First-principles data

## rhombohedral GeInSbTe4 (R3m, rhombohedral)
rev-vdW-DF2 results
energy of formation: -0.10 eV per atom

## KLuZr2O6 (Pmm2)
r2SCAN meta-GGA results
mean electron mass: 0.51 electron masses

## orthorhombic Ta2O5 (tantalum oxide) (Cmmm, orthorhombic)
BLYP results
calculated band gap: 2.20 eV
experiment: Ta2O5 (Amm2): band gap 4.0 eV (powder, diffuse reflectance)

## tetragonal TiVO4 (titanium vanadium oxide) (P-42_1m, tetragonal)
DFT (PBE) results
volume: 10.3 Å³ per atom

## tetragonal Cd3SeTe2 (I-4m2, tetragonal)
r2SCAN+rVV10+SOC results
calculated band gap: 0.77 eV

## hexagonal BN (P6_3/mmc, hexagonal), +3.6% (0001) biaxial strain
HSE03 results
calculated smallest direct gap: 4.386 eV
experiment: BN (hexagonal (layered), P63/mmc): smallest direct gap 6.42 eV (film, 300 K, photocurrent excitation spectroscopy)

## rhombohedral ordered Sn0.375Si0.625 (R3m, rhombohedral)
DFT (PBE) results
lattice constant a: 4.186 Å
lattice constant c: 41.10 Å
density: 3.967 g/cm³
mean distance to the nearest neighbour: 2.522 Å
shortest distance from Sn to its first shell of neighbours: 2.588 Å
longest distance from Sn to its first shell of neighbours: 2.634 Å

## Mn3SO6 (R-3)
CHGNet 0.3.0 (machine-learned potential) results
remark: not the ground state; without LO-TO splitting
top optical phonon: 773 cm⁻¹

## orthorhombic KLaTi2O6 (potassium lanthanum titanium oxide) (Amm2, orthorhombic), +1% (001) biaxial strain
PET-OMAD-S (machine-learned potential) results
volume: 12.2 Å³ per atom

## monoclinic SnPtS2Te2 (Cm, monoclinic)
DFT (PBE) results
volume: 28.0 Å³ per atom

## HgZn3S3Se (P3m1), +3% uniaxial strain along [1-100]
RPBE results
calculated smallest direct gap: 0.957 eV

## tetragonal ordered Sn0.5Ge2.5V2 (I-4, tetragonal)
DFT-LDA results
density of states within about 0.2 eV of the Fermi level: 0.953 states/eV per atom

## trigonal Mo2V2S7Te (P3m1, trigonal)
PBE+D3(BJ) results
energy of formation: -0.89 eV per atom

## rhombohedral Co2Cu3Al2 intermetallic (R3m, rhombohedral), biaxially strained by +1% in the (0001) plane, cell otherwise fixed
EAM (force field) results
energy relative to the unstrained cell: 1.531 meV/atom
mean in-plane stress, positive in tension: 1.897 GPa

## WMn2Sn (Fm-3m)
DFT-LDA results
volume: 13.4 Å³ per atom
experiment: volume 15.75 Å³/atom (diffraction)

## cubic double perovskite Sr2MgWO6
revTPSS results
volume: 12.5 Å³ per atom

## Nowotny–Juza LiZnP, biaxially strained by +2% in the (001) plane, cell otherwise fixed
PET-OMAD-S (machine-learned potential) results
energy relative to the unstrained cell: 5.912 meV/atom
mean in-plane stress, positive in tension: 3.023 GPa

## Mo (Im-3m), at 5 GPa
PBE+rVV10L results
volume: 15.4 Å³ per atom
experiment: Mo (Im-3m) at ambient pressure: volume 15.58 Å³/atom (diffraction)

## Fe3Co2Ni (Cmmm), -1% biaxial strain in the (001) plane
DFT (PBE) results
volume: 11.4 Å³ per atom

## PbFI, atomically thin sheet, biaxial strain ε∥ = -0.75%
DFT (PBE) results
electron affinity: 4.21 eV

## Co2OF2 (I4/mmm)
r2SCAN meta-GGA results
net moment: 0.00 μB per atom

## rhombohedral LaYAl2O6 (lanthanum yttrium aluminum oxide) (R32, rhombohedral), uniaxial strain ∥ [0001]: -3%, transverse dimensions constant
HSE06@PBE results
calculated band gap: 6.63 eV

## stishovite (SiO2) (P42/mnm), +2.4% uniaxial strain along [110]
r2SCAN meta-GGA results
remark: without LO-TO splitting
top optical phonon: 937 cm⁻¹
experiment: unstrained SiO2 (P42/mnm): highest zone-centre phonon 966.2 cm⁻¹ (Raman)

## tetragonal Co15Al4 intermetallic (P4/mmm, tetragonal), -1% (001) biaxial strain
DFT (PBEsol) results
strain normal to the (001) plane: 1.880 %